{"compound": "CrNiCs₂S₄", "space_group": "C2, monoclinic", "method": "r²SCAN", "volume [A^3/atom]": 28.2}
{"compound": "Ba3WO6", "space_group": "R-3", "method": "HSE06", "volume [A^3/atom]": 16.9}
{"compound": "TiCo₃Se₄", "space_group": "P-4, tetragonal", "method": "r²SCAN", "volume [A^3/atom]": 21.7}
{"compound": "RhIrO4", "space_group": "P2/c", "method": "r²SCAN", "volume [A^3/atom]": 10.4}
{"compound": "ordered MoSI₀.₅Cl₀.₅", "space_group": "Imm2, orthorhombic", "method": "HSE06+D3", "volume [A^3/atom]": 19.9}
{"compound": "AlYGe", "space_group": "Pnma, orthorhombic", "method": "r²SCAN", "volume [A^3/atom]": 20.2, "experiment": "AlYGe (Cmcm): volume = 20.31 Å³/atom (diffraction)"}
{"compound": "Nd4Te3S4", "space_group": "C2/m", "method": "PBE", "volume [A^3/atom]": 30.9}
{"compound": "PdFe₃Y₄O₁₂", "space_group": "P2₁/c, monoclinic", "method": "r²SCAN", "volume [A^3/atom]": 11.4}
{"compound": "NaHfON", "space_group": "P21/m", "method": "r²SCAN+rVV10", "volume [A^3/atom]": 12.4}
{"compound": "TiEuSbO₆", "space_group": "P312, trigonal", "method": "r²SCAN", "volume [A^3/atom]": 12.9}
{"compound": "Os2ZrAl", "space_group": "Fm-3m", "method": "PBE", "volume [A^3/atom]": 15.8}
{"compound": "MnV3O6", "space_group": "R3", "method": "r²SCAN+rVV10", "volume [A^3/atom]": 10.0}